DFT results

[MACE-MPA-0 (machine-learned potential)] FeSbAs (Pmn21, #31): atomic volume = 17.5 Å^3/atom
[DFT (PBEsol)] In2GaP3 (Imm2, #44): atomic volume = 23.5 Å^3/atom
[rev-vdW-DF2] C (carbon) (R-3m, #166): atomic volume = 8.9 Å^3/atom; vs expt.: C (Fd-3m): volume 5.67 Å³/atom (313 K, diffraction)
[MACE-MPA-0 (machine-learned potential)] In5P4As (I-4m2): atomic volume = 27.2 Å^3/atom
[r2SCAN meta-GGA] ilmenite-type LN: atomic volume = 11.1 Å^3/atom; vs expt.: volume 11.26 Å³/atom (diffraction)
[MACE-MPA-0+D3(BJ) (machine-learned potential)] baddeleyite titania: atomic volume = 9.7 Å^3/atom; vs expt.: volume 8.68 Å³/atom (diffraction)
[DFT-LDA] ordered In0.75Ga0.25Te (I-42m, #121): atomic volume = 28.6 Å^3/atom
[r2SCAN meta-GGA] HfSnSi2O8 (Fmm2, #42): atomic volume = 23.1 Å^3/atom